Calculated properties

MACE-MPA-0 (machine-learned potential) predicts that BeZn₃STe₃ [R3m] has a C44 of 20.35 GPa, a Hill-averaged Poisson ratio of 0.297, a polycrystalline longitudinal sound velocity of 4.035 km s⁻¹, an aggregate shear-wave velocity VS of 2.169 km s⁻¹ and a ΘD (elastic) of 244.7 K. DFT-r2SCAN predicts that Cs3RbSe2 [P-4m2] (on the lattice of Cs3RbTe2) has a mean nearest-neighbor separation of 3.832 Å and an average Se-site bond length (8 nearest neighbors) of 3.841 Å. SOGGA predicts that TaAlSi [Fdd2] has a formation energy of -0.46 eV per atom. DFT-r2SCAN gives Ba4SrO5 [I4/m] (+2.25% shear strain between [110] and [001]) a lowest zone-center optical phonon frequency (negative if imaginary) of 71.21 1/cm, a direction-averaged optical dielectric constant of 3.832 and a long-wavelength index of refraction (isotropic average) of 1.958. DFT-PBEsol predicts that SrZnOS [P6₃mc] has a directional harmonic mean hole mass ⟨1/mh*⟩⁻¹ of 0.560 m_0, a GH of 32.16 GPa, a Hill-averaged Young's modulus of 83.66 GPa, a C11 of 120.6 GPa and a C12 of 54.75 GPa. r2SCAN+rVV10 gives CdI2-type VI2 [P-3m1] (-3% uniaxial strain along [1-100]) a maximum site-projected spin moment of 2.798 μ_B, a strain energy Es of 5.215 meV/atom and a σ_uniaxial (tensile > 0) of -1.708 GPa. MACE-MPA-0 (machine-learned potential) predicts that Y₃HfAl₈ [P3m1] has an incompressibility of 90 GPa. DFT-PBEsol gives Ti₂PtRuSi₂ [Pmn2₁] a cell volume per atom of 14.4 Å³/atom. TASK predicts that Al2InGa2As5 [Cm] (-1.2% biaxial strain in the (010) plane) has a calculated smallest valence-to-conduction band gap at the same k-point of 1.925 eV. DFT-PBEsol gives Ir₃Pd₃Ge₂Si [Amm2] a formation energy of -0.34 eV per atom. PET-MAD-S 1.6 (machine-learned potential) gives Y₂TeS [P6₃/mmc] (remark: without LO-TO splitting) a highest optical phonon frequency at Γ of 302 1/cm. SCAN predicts that BeMgSn₂Sb₄ [I-42m] has a cell volume per atom of 31.1 Å³/atom. DFT-r2SCAN predicts that SnGe₃C₂ [Cm] has a cell volume per atom of 16.5 Å³/atom. DFT-r2SCAN predicts that GaAlSSe₂ [Cc] (-1.5% (001) biaxial strain) has a cell volume per atom of 23.6 Å³/atom. PET-MAD-S 1.6 (machine-learned potential) gives LaHf₂Zn₃In₆ [C2/m] a cell volume per atom of 21.3 Å³/atom. HSE06+BSE gives K₂Al₂Se₃S [P1] an index of refraction n at a wavelength of 589 nm accounting for electron-hole attraction of 2.131. DFT-r2SCAN gives ScYTl₂Te₃S [Pm] (remark: doubtful) a static dielectric constant κ of 24.0. DFT-PBEsol predicts that HfThCl₈ [I-4m2] (+1.5% (110) biaxial strain) has a calculated smallest valence-to-conduction band gap at the same k-point of 3.314 eV. DFT-r2SCAN predicts that CrMo₂Os₆Si₃ [Immm] has a lowest zone-center optical phonon frequency (negative if imaginary) of -88.44 1/cm. HISS predicts that HfTi₃C₂N₂ [I4/mmm] has a calculated band-gap energy of 0.00 eV. PET-OMAD-S+D3(BJ) (machine-learned potential) gives Ag2Se [P212121] (remark: doubtful: it relaxed to a cell whose proportions differ from the given one's by over 8%) a formation energy of -0.03 eV per atom. Experiment gives it a formation enthalpy of -43 kJ/mol (298 K, thermochemical tables). SOGGA predicts that HfZr₃V₄Ge₄ [I4mm] has a formation energy of -0.76 eV per atom. DFT-PBEsol gives K₂Au₂SeS [Pmc2₁] a direction-averaged optical dielectric constant of 4.526 and a long-wavelength index of refraction (isotropic average) of 2.127. DFT-PBEsol gives BAl₃P₃As [Pmm2] a lowest zone-center optical phonon frequency (negative if imaginary) of 79.21 1/cm.